Within r2SCAN+rVV10, FeIrCu2 in P4mm (remark: not the ground state) is found to have a magnetic moment of 0.79 μB/atom.
Within GGA-PBEsol, FeIn in P4/mmm is found to have a magnetic moment of 1.01 μB/atom.
Cr2SiMoC4 in P3m1 was studied in mBEEF, where its magnetic moment equals 0.58 μB/atom.
Within MVS, CuAu-I-type PtMn (+0.8% uniaxial deformation along [001]) is found to have a magnetic moment of 0.00 μB/atom.
Within r²SCAN, Cu2NiPt in P4/mmm (on the lattice of Cu2NiCo) is found to have a magnetic moment of 0.00 μB/atom.
L12 CrPd3 in Pm-3m (+2.25% shear strain between [110] and [001]) was studied in r2SCAN+rVV10 (remark: not the ground state), where its magnetic moment equals 0.79 μB/atom.
Within GGA-PBEsol, Sc6Co3IrSn2 in I4mm is found to have a magnetic moment of 0.05 μB/atom.
MnCu2Ga in P4/mmm was studied in BLYP (remark: not the ground state), where its magnetic moment equals 0.65 μB/atom.
Pt7Ni2 in P-31m (biaxially strained by +0.8% in the (11-20) plane) was studied in HSE12s, where its magnetic moment equals 0.62 μB/atom.
Within LDA, Mn2OsSi in Pmmm is found to have a magnetic moment of 0.52 μB/atom.
VAg in P4/nmm (on the lattice of TiAg) was studied in LDA (remark: doubtful: the cell isn't fully relaxed), where its magnetic moment equals 0.37 μB/atom.
Within optB88-vdW, Ti2FeIr2PdAl2 in P-4m2 is found to have a magnetic moment of 0.07 μB/atom.
Within AM05, η-Mn3N2 in I4/mmm (+3% biaxial strain in the (001) plane, other dimensions held) is found to have a magnetic moment of 0.00 μB/atom.
Within r²SCAN, Mn4Fe2GeSi in P-4m2 (at a pressure of 16 GPa) (remark: doubtful) is found to have a magnetic moment of 0.50 μB/atom.
Fe3SnAl2 in P4/mmm was studied in LDA, where its magnetic moment equals 0.18 μB/atom.
EuTi2Ir2 in I4/mmm was studied in GGA-PBEsol, where its magnetic moment equals 1.43 μB/atom.
Within HISS, Nd3SiN in Pm-3m (remark: doubtful: the cells may be in different spin or electronic states, so their differences needn't come from the stated change) is found to have a magnetic moment of 2.03 μB/atom.
VFeSb in P6_3/mmc (-3% uniaxial deformation along [1-100]) was studied in HISS (remark: doubtful), where its magnetic moment equals 0.85 μB/atom.
Within SCAN+rVV10, AcCuF6 in C2/m (at a pressure of 7.5 GPa) is found to have a magnetic moment of 0.00 μB/atom.
Within LDA (VWN), Heusler MnRu2Sb is found to have a magnetic moment of 1.00 μB/atom.
Within HSE, hexagonal FeGe in P6/mmm is found to have a magnetic moment of 1.35 μB/atom. Experimentally, FeGe (B20, P213) has a saturation moment per atom of 0.5 μB (bulk, field-saturated helimagnet).
GdRu2 in Fd-3m was studied in PBEsol+SOC (remark: not the ground state), where its magnetic moment equals 0.00 μB/atom. In experiments on GdRu2 (MgZn2 type, P63/mmc), the saturation moment per atom is 2.1 μB (0 K).
Fe3Ge in Fm-3m (+1.2% uniaxial strain along [111]) was studied in WC, where its magnetic moment equals 1.54 μB/atom. Measurements on unstrained Fe3Ge (Fm-3m) find a saturation moment per atom of 1.323 μB (saturation magnetisation).
MnAu2Ga in Fm-3m (+2.4% axial strain along [110] at fixed cross-section) was studied in WC, where its magnetic moment equals 1.00 μB/atom.